Formula  Space group  Method  Remark  V/N [Å³ per atom]  expt.
α-SnS  #62  LAK  -  28.7  volume = 24.31 Å³/atom (diffraction)
cotunnite-type PbBr2  Pnma  r²SCAN  -  31.5  volume = 30.34 Å³/atom (diffraction)
D022 Ni3V  #139  r2SCAN-L  -  11.1  volume = 11.14 Å³/atom (diffraction)
Co2B  #140  HSE  -  9.1  volume = 8.85 Å³/atom (diffraction)
orthorhombic CaGeO3 perovskite  -  vdW-DF3-opt2  -  10.5  volume = 10.32 Å³/atom (diffraction)
SrB4O7  #31  GGA-PBE  -  8.6  volume = 8.42 Å³/atom (diffraction)
orthorhombic CsPbBr3  Pnma  PBE0  -  41.1  volume = 39.83 Å³/atom (diffraction)
NaScSe2O6  #62  vdW-DF2  -  15.3  volume = 14.24 Å³/atom (298 K, diffraction)
B11 AgZr  #129  B3LYP  -  20.9  volume = 19.85 Å³/atom (diffraction)
alpha-CoI2  P-3m1  revPBE  it relaxed far from the starting structure  45.0  -
ferroelectric Sn2P2S6  -  revPBE+D3  -  21.4  volume = 22.86 Å³/atom (diffraction)
defect stannite In2HgTe4  -  vdW-DF2  -  40.4  In2HgTe4 (I-4): volume = 33.81 Å³/atom (diffraction)